Computed values

formula; space group; system; theory; remark; result; experiment
TmZn2; Imma; -; r2SCAN meta-GGA; -; bulk modulus 80 GPa; -
LiSn3; R-3m; -; r2SCAN, at 300 K with vibrations; -; volume at 300 K with vibrations by r2SCAN 30.20 Å³ per atom; -
Sn3IrPO4; R3; -; DFT (PBE); -; net moment 0.0 μB per atom; -
K2AuNbO4; Amm2; -; r2SCAN+rVV10; -; "lowest optical vibration at Γ 78 cm⁻¹; highest vibration at Γ, with the longitudinal shift 834 cm⁻¹"; -
Zr2CoIrBi2; I-42d; -; r2SCAN+rVV10; -; energy of formation -0.6 eV per atom; -
ZrSb3; Im-3m; -; r2SCAN+rVV10, from the optical spectrum; -; plasma energy of the free electrons 6.47 eV; -
ScGaSeS2; Pmn21; -; r2SCAN meta-GGA; -; net moment 0.0 μB per atom; -
Ba3SnO; P63/m; -; PBEsol, at 300 K with vibrations; -; volume at 300 K with vibrations by PBEsol 32.09 Å³ per atom; Ba3SnO (Pm-3m): volume = 32.34 Å³/atom (diffraction)
Cd3(SeO3)2(SeO4); P21; -; HSE06 hybrid DFT; -; calculated band gap 5.0 eV; band gap = 4.39 eV (298 K, UV-vis diffuse reflectance)
ThBeAlH; P3m1; -; r2SCAN meta-GGA; -; volume 16 Å³ per atom; -
MgSiS4; C2/m; -; r2SCAN+rVV10; -; "density 2.07 g/cm³; energy above competing phases 137 meV/atom; cohesive energy 3.99 eV/atom"; -
LuAc2GaO6; Fm-3m; -; r2SCAN meta-GGA; without LO-TO splitting; top optical phonon 779 cm⁻¹; -
NbReO6; R3; -; r2SCAN meta-GGA; -; energy of formation -2.2 eV per atom; -
SrGeN; P4/nmm; -; r2SCAN meta-GGA; -; "density 5.19 g/cm³; energy above competing phases 56 meV/atom; cohesive energy 4.17 eV/atom; states at Fermi level 0.20 per eV per atom"; -
YTiVO6; P21/c; -; r2SCAN meta-GGA; -; energy of formation -3.2 eV per atom; -
Ca2NiTiO6; C2/m; -; r2SCAN meta-GGA; -; "electronic permittivity 9.55; lowest optical vibration 70 cm⁻¹; highest vibration at Γ, with the longitudinal shift 792 cm⁻¹; largest principal refractive index 3.14; largest principal Born charge of Ti 8.86 e"; -
Sr2CdAs2; Cmc21; -; r2SCAN meta-GGA; -; energy of formation -1.2 eV per atom; -
CaAu2O4; I41/a; -; HSE06 hybrid DFT; -; calculated band gap 3.4 eV; -
LiPbAlS4; I-4; -; r2SCAN meta-GGA; -; net moment 0.0 μB per atom; -
MgZrIr2; Fm-3m; -; phonons alone in r2SCAN, at 300 K; -; mean free path of electrons at 300 K in r2SCAN 117.5 nm; -
TiTaH3; P4/nmm; element: H; PET-OMat, harmonic (on a structure that the potential relaxed and DFT didn't); -; "lowest optical phonon at Γ (negative if imaginary) by a learned potential 110 cm⁻¹; highest phonon at Γ without the LO shift by a learned potential 1344 cm⁻¹; lowest phonon among the waves that double the cell (negative if imaginary) by a learned potential 29 cm⁻¹; most imaginary phonon (negative, or 0 if there is none) by a learned potential 0 cm⁻¹; top of the phonon spectrum by a learned potential 1344 cm⁻¹; mean phonon frequency by a learned potential 791 cm⁻¹"; -
ordered CuPSe0.5S0.5; P21/m; -; r2SCAN meta-GGA; -; "density 4.54 g/cm³; energy above competing phases 9 meV/atom; cohesive energy 3.58 eV/atom; states at Fermi level 0.11 per eV per atom"; -
PbBeF4; I41/a; temperature: 300; Boltzmann equation in r2SCAN; -; mean lattice thermal conductivity in r2SCAN at 300 K 1.35 W/(m K); -
Sc2ZrO5; P-1; start: r²SCAN; GW (G0W0@r2SCAN); -; calculated band gap 6.1 eV; -